Simulation summary

MACE-MPA-0+D3(BJ) (machine-learned potential) predicts that chalcopyrite ZnGeAs2 [I-42d] has a volume of 22.6 Å³ per atom. Measurements on ZnGeAs2 (I-42d) find a volume of 22.40 Å³/atom (diffraction).
r²SCAN+D3(BJ)-ATM predicts that monoclinic C$_{13}$H$_{10}$N$_4$Te$_5$ [C2] has a volume of 14.9 Å³ per atom.
r²SCAN+D3(BJ) gives rhombohedral YZnPTe [R$\bar{3}$m] a volume of 25.0 Å³ per atom.
r²SCAN+D3(BJ) gives triclinic C$_7$H$_6$N$_4$O [P$\bar{1}$] a volume of 10.2 Å³ per atom.